First-principles data

r²SCAN+D3 predicts that RbOH (Cmc21) has a volume of 15 Å³ per atom. r²SCAN+U predicts that AlBNiO4 (Pnma, No. 62) has a formation energy of -2.6 eV per atom. Experiment gives TlIO3 (R3m) a formation enthalpy of -267.4 kJ/mol (298.15 K, evaluated thermochemical data). GGA-PBE predicts that thallium(I) iodate (TlIO3) (R3m, No. 160) has a formation energy of -0.5 eV per atom. r²SCAN predicts that EuCuZnP2 (P3m1) has a net magnetic moment of 1.3 μB per atom. r²SCAN+U gives CuMg3NiO5 (Cm) a net magnetic moment of 0.0 μB per atom. r²SCAN predicts that IrO6Sr2Ta (I4/m, No. 87) has a formation energy of -2.7 eV per atom. r²SCAN gives silver(II,III) oxide (Ag3O4) (Fm-3m, No. 225) (remark: the magnetic order is undecided) a net magnetic moment of 0.0 μB per atom. r²SCAN+rVV10 predicts that BiSeCl (Pnma) has a density of 6.74 g/cm³, an energy above competing phases of -34 meV/atom and a cohesive energy of 3.01 eV/atom. GGA-PBE gives sodium hydrogen sulfide (NaHS) (P21/m, No. 11) a shear modulus of 7.7 GPa and a Young's modulus of 20 GPa. Experiment gives CrCl3 (P3212) a volume of 22.60 Å³/atom (diffraction). r²SCAN predicts that chromium(III) chloride (CrCl3) (P63/mcm, No. 193) has a volume of 25 Å³ per atom. r²SCAN+U predicts that Ba5Co2O10 (I422) (remark: the magnetic order is undecided) has a net magnetic moment of 0.6 μB per atom. r²SCAN predicts that IO2 (P21/c) has a net magnetic moment of 0.0 μB per atom.